Calculated properties

| Compound | Space group | System | Theory | Remark | Result | expt. |
|---|---|---|---|---|---|---|
| LaZrAs2 | R-3m | - | DFT (r2SCAN) | - | D_calc 6.483 g/cm^3; mean NN distance 2.844 angstrom; unit-cell edge length a 4.067 angstrom; c-axis lattice parameter 20.38 angstrom; mean bond length between the As site and its 3 nearest neighbours 2.785 angstrom | - |
| C26H10N4S4 | P-1 | - | r2SCAN+rVV10 | - | formation enthalpy 0.15 eV atom⁻¹ | - |
| TaCo4Al5 | P4/mmm | -0.5% biaxial strain in the (001) plane | HISS | - | DOS within ~0.2 eV of E_F 0.223 states/eV per atom | - |
| Na2Ba2UO2S4 | P-1 | +3% biaxial strain in the (001) plane | DFT (r2SCAN) | - | frequency of the lowest Γ-point optical mode (negative values denote imaginary frequencies) 76.62 1/cm; ε_∞ (isotropic average) 4.582; polarization-averaged long-wavelength refractive index 2.141 | - |
| Ga6P2NSb3 | P3m1 | - | DFT (r2SCAN) | - | DOS within ~0.4 eV of E_F 0.129 states/eV per atom | - |
| Ba3MnSb2O6 | P-3m1 | at 6 GPa | DFT (PBEsol) | - | magnetic moment per atom 0.35 μ_B/atom | - |
| NpSe | Fm-3m | - | hybrid DFT (HSE06) | - | calculated VBM–CBM gap 0.00 eV | - |
| Zn2HgSe2Te | Cm | on the lattice of Cd2HgSe2Te | DFT (PBEsol) | - | calculated VBM–CBM gap 0.00 eV | - |
| LiNCO | R-3 | - | DFT (r2SCAN) | - | calculated VBM–CBM gap 5.47 eV | - |
| CuZnS2O8 | C2/m | +0.75% biaxial strain in the (001) plane | DFT (r2SCAN) | - | calculated VBM–CBM gap 0.65 eV | - |
| TaO2 | Fm-3m | - | MS2 | - | DOS within ~0.2 eV of E_F 1.444 states/eV per atom; mean magnitude of the group velocity on the Fermi surface 1.808 10⁵ m/s | - |
| Fe3Pt4Al | Pmmm | - | DFT (LDA) | without LO-TO splitting | highest optical phonon frequency at Γ 275 1/cm | - |
| W2VSe4Te2 | P3m1 | -3% biaxial strain in the (0001) plane, other dimensions held | rVV10 | - | magnetic moment per atom 0.10 μ_B/atom | - |
| L12 VPd3 | - | - | MACE-MPA-0 (machine-learned potential) | - | formation enthalpy -0.23 eV atom⁻¹ | - |
| TiW2Ga3 | Cmmm | - | MS-PBEl | - | cell volume per atom 15.3 Å3/atom | - |
| ZnSbP | P3m1 | - | DFT (PBEsol) | - | DOS within ~0.2 eV of E_F 0.355 states/eV per atom; mean magnitude of the group velocity on the Fermi surface 9.091 10⁵ m/s | - |
| CaSiH6 | R-3 | - | hybrid DFT (HSE06) | - | formation enthalpy -0.15 eV atom⁻¹ | - |
| WMoIrCu | Pmm2 | +2% uniaxial strain along [010] | DFT (LDA) | - | DOS within ~0.2 eV of E_F 0.692 states/eV per atom; mean magnitude of the group velocity on the Fermi surface 4.024 10⁵ m/s | - |
| Au2CuIn | I-4m2 | - | DFT (r2SCAN) | - | DOS within ~0.2 eV of E_F 0.283 states/eV per atom; mean magnitude of the group velocity on the Fermi surface 11.04 10⁵ m/s; ΔE relative to Pmmn 10.60 meV per atom | - |
| In3AsSb2 | P-3m1 | -1.6% uniaxial strain along [0001] | hybrid DFT (HSE06) | - | DOS within ~0.4 eV of E_F 0.427 states/eV per atom | - |
| ordered Y3Sc0.5Ga0.5N4 | P2/m | - | DFT (PBEsol) | doubtful: the gap is so narrow that the bands may be inverted | hole eff. mass (directional harmonic avg.) 0.369 m_e | - |
| full-Heusler FeCo2Ga | - | at 4.5 GPa | DFT (PBEsol) | - | unit-cell edge length a 5.623 angstrom; D_calc 9.095 g/cm^3; mean NN distance 2.435 angstrom; min. Fe–1NN distance 2.435 angstrom; first-shell Fe bond distance (max.) 2.435 angstrom; dilatation ΔV/V -1.946 % | FeCo2Ga (Fm-3m) at ambient pressure: a = 5.751 Å (powder X-ray diffraction) |
| In5N3As2 | I4/mmm | at 12 GPa | hybrid DFT (HSE06) | - | DOS within ~0.2 eV of E_F 0.108 states/eV per atom | - |
| NaTbSe2 | R-3m | -3% biaxial strain in the (11-20) plane | DFT (PBEsol) | - | magnetic moment per atom 1.50 μ_B/atom | - |